CaY2InC [P4/mmm] by SevenNet-0 (machine-learned potential) → volume 24 Å³/atom
GaIn₃Se₂S₂ [#8] by r2SCAN+D3(BJ) → volume 25 Å³/atom
Ga₂AuLa [#166], +3% biaxial strain in the (0001) plane by r2SCAN+SOC → volume 23 Å³/atom
AgZnPd₄Ca₄ [#12] by PBEsol → volume 21 Å³/atom
Cs2Cd2OSe2 [C2/m] by PBEsol → volume 29 Å³/atom
VCo3Al2 [P4/mmm], -1.2% uniaxial strain along [001] by HSE06 (remark: doubtful) → volume 12 Å³/atom
CuAg₂Pt₃ [#164] by OFR2 → volume 15 Å³/atom
Al₅GaN₅Sb [#156] by PET-OMat-S (machine-learned potential) → volume 14 Å³/atom
CaLa2Zn [P4/mmm], +1.6% biaxial strain in the (100) plane by r2SCAN → volume 35 Å³/atom
CuLiPd₆Pt₄ [#139] by r2SCAN+SOC → volume 14 Å³/atom
Au₂CsF₃ [#71] by PBEsol → volume 20 Å³/atom
AlIn₂AsSb₂ [#119] by LDA → volume 30 Å³/atom
Ta₆Ge₂P [#189] by PET-OMat-S (machine-learned potential) → volume 17 Å³/atom
GaAlN2 [P4/mmm] by r2SCAN → volume 9 Å³/atom
CaPS₂Br [#12] by PET-MAD-S 1.6+D3(BJ) (machine-learned potential) → volume 25 Å³/atom
Zn₃LiTlO₄ [#8] by r2SCAN → volume 12 Å³/atom
silver tetrachloroaurate [#15], -2% biaxial strain in the (001) plane by HSE06+D3(BJ) → volume 24 Å³/atom; vs measured: unstrained AgAuCl4 (C2/c): volume 24.88 Å³/atom (diffraction)
AlPdZr [#194] by r2SCAN+rVV10 → volume 18 Å³/atom
GaNa₂F₅ [#123] by r2SCAN → volume 14 Å³/atom
Hf2ZnN [P63/mmc], at 1.5 GPa by SCAN+rVV10 → volume 15 Å³/atom
SnHfSe₄ [#65] by PBEsol → volume 26 Å³/atom
AgSrBa [#107] by r2SCAN → volume 41 Å³/atom
Ga₅P₂As₃ [#119] by PBE0 → volume 22 Å³/atom
TiAg2 [P6/mmm] by MACE-MPA-0 (machine-learned potential) → volume 17 Å³/atom